First-principles data

Task: estimate the PBEsol result for ordered Ge₀.₂Si₀.₈C (R3m, #160).
Answer: mean atomic volume 11.0 Å³/atom

Task: estimate the PBE+U result for Mn₂S₃O₈ (C2/c, #15).
Answer: calculated gap between occupied and unoccupied bands at the sampled k-points (may overestimate the band gap, reported as 0 below 0.1 eV) 2.44 eV

Q: What does PBEsol give for Cu₂GaAlO₄ (P-3m1, #164) ((0001) biaxial strain, ε = -2%)?
A: The mean atomic volume is 10.1 Å³/atom.

As measured, MgNiFe4O8 (alloy, Fd-3m) has a saturation moment per atom of 0.2132 μB (nanostructure, 5 K, SQUID saturation magnetization).
Q: What does WC give for MgNiFe₄O₈ (R3m, #160)?
A: The net magnetization is 0.82 μB per atom.

Task: estimate the PBE result for V₆SiAs (Pm-3, #200) (-1% [001] uniaxial strain).
Answer: mean atomic volume 13.1 Å³/atom

Task: estimate the PBEsol result for In₄GaAlP₆ (P3m1, #156).
Answer: mean atomic volume 23.6 Å³/atom

Q: What does PBE give for NiAuSi₄ (P4/mmm, #123)?
A: The mean atomic volume is 15.8 Å³/atom.

Task: estimate the PBEsol result for Ca6As2Cl3Br3 (Pmmm) (-4.5% biaxial strain in the (001) plane).
Answer: calculated band gap 1.28 eV